DFT results

Crystal & Space group & experimental value & Method & Volume [Å³/atom] \\
\hline
BrCs$_{2}$N$_{3}$ & P4/mbm, #127 & - & r2SCAN & 27.8 \\
ordered Cs$_{0.2}$Rb$_{0.8}$F & C2/m, #12 & - & PBEsol & 22.9 \\
TeS & C2 & - & optB88-vdW & 28.7 \\
ordered Sn$_{0.5}$Ge$_{0.5}$Te & Fdd2, #43 & - & MACE-MPA-0 (machine-learned potential) & 31.0 \\
CsTeTl & P3m1, #156 & - & r²SCAN+SOC & 45.8 \\
CdMg$_{3}$Se$_{3}$Te$_{3}$Zn$_{2}$ & Cm, #8 & - & HSE06 & 28.8 \\
NbPd3 & Pmmn & NbPd3 (I4/mmm): volume 14.90 Å³/atom (diffraction) & PET-OMat-S (machine-learned potential) & 15.6 \\
Cr$_{5}$Ta & Cmmm, #65 & - & PBEsol & 12.3 \\
Hf$_{2}$OS$_{5}$Zr$_{2}$ & Cm, #8 & - & MACE-MPA-0 (machine-learned potential) & 18.8 \\
MgZrNi2Bi2 & I-42d & - & PET-OMat-S (machine-learned potential) & 20.4 \\
Bi$_{2}$CoIn$_{6}$ & P$\bar{6}$2m, #189 & - & r2SCAN & 25.5 \\
GaI$_{5}$Na$_{4}$ & C2/m, #12 & - & PBEsol & 33.1 \\
HfPt$_{3}$S$_{8}$ & C2/m, #12 & - & HSE06+D3 & 20.4 \\
Fe$_{6}$V$_{7}$ & R$\bar{3}$m, #166 & - & PBEsol & 11.7 \\
ordered Sc$_{2}$In$_{0.5}$Ga$_{0.5}$N & P$\bar{6}$m2, #187 & - & SevenNet-l3i5 (machine-learned potential) & 16.6 \\
Cd2OTe & I-42d & - & r2SCAN & 23.8 \\
Mo$_{5}$Ta$_{3}$ & Im$\bar{3}$m, #229 & - & HSE12+SOC & 16.2 \\
O$_{8}$SnZr$_{3}$ & P$\bar{4}$3m, #215 & - & MACE-MPA-0 (machine-learned potential) & 11.7 \\
ordered ZnP$_{0.5}$As$_{1.5}$ & Cmc2$_{1}$, #36 & - & PET-OMAD-S (machine-learned potential) & 21.4 \\
InSbSe & Cm, #8 & - & r²SCAN+D3(BJ) & 33.6 \\
Nb$_{2}$PdSe$_{5}$Te & Cm, #8 & - & rVV10 & 23.8 \\
imiterite Ag$_{2}$HgS$_{2}$ & - & volume 20.34 Å³/atom (diffraction) & r2SCAN & 20.8 \\
BiNbTi$_{6}$ & Amm2, #38 & - & PET-OMat-S (machine-learned potential) & 18.3 \\
BeCl$_{3}$Tl & C2/m, #12 & - & PET-OMat-S (machine-learned potential) & 27.7 \\
Ba2Pt4AsP & F222 & - & r2SCAN & 27.0 \\
TlV$_{5}$ & Cmmm, #65 & - & PET-OMat-S (machine-learned potential) & 15.0 \\
Al$_{3}$Ge$_{2}$NbO$_{14}$Sr$_{3}$ & P321, #150 & - & SevenNet-0 (machine-learned potential) & 13.6 \\
CdGeMg$_{4}$S$_{4}$Te$_{2}$ & Cm, #8 & - & r2SCAN & 21.3 \\
LaNa$_{2}$S$_{2}$SbTe$_{2}$ & P2/m, #10 & - & PBEsol & 28.5 \\
Al$_{5}$N$_{6}$Sc & P31m, #157 & - & MACE-MPA-0 (machine-learned potential) & 11.2 \\
Ag$_{3}$Cu$_{3}$Sc$_{4}$ & Amm2, #38 & - & MACE-MPA-0 (machine-learned potential) & 17.9 \\
Ge$_{2}$Pt$_{2}$Sm & P4/nmm, #129 & - & PET-OMat-S (machine-learned potential) & 19.1 \\